Calculated properties

According to HSE06, hexagonal ZrAs in P6_3mc has a calculated band gap of 0.00 eV. Experiment gives ZrAs (P63/mmc) a band gap of 0 eV (metallic, no gap).

At the r²SCAN level, rhombohedral CuInSn in R-3m shows a resistivity times mean free path, ρλ (along c) of 10.84 10⁻¹⁶ Ω m².

At the PET-OMAD-S (machine-learned potential) level, rhombohedral BAlN2 in R3m shows a bulk modulus of 253 GPa.

At the optB88-vdW level, cubic Ru2Si in Fm-3m (at 8 gigapascals) (remark: without LO-TO splitting) shows a highest zone-center phonon frequency of 403 cm⁻¹.

At the SCAN level, monoclinic PbSnSTe in P2/m shows a formation energy of -0.38 eV per atom.

According to r²SCAN, monoclinic Ba2N2F in C2/c (+1% equibiaxial strain in (001)) has a longest distance from N to its first shell of neighbours of 1.284 Å and a strain normal to the (001) plane of -0.660 %.

At the LDA level, rhombohedral AlB4Sb5 in R3m shows a formation energy of 0.37 eV per atom.

At the GGA-PBEsol level, cubic In4As3Bi in P-43m shows a bulk modulus of 49 GPa.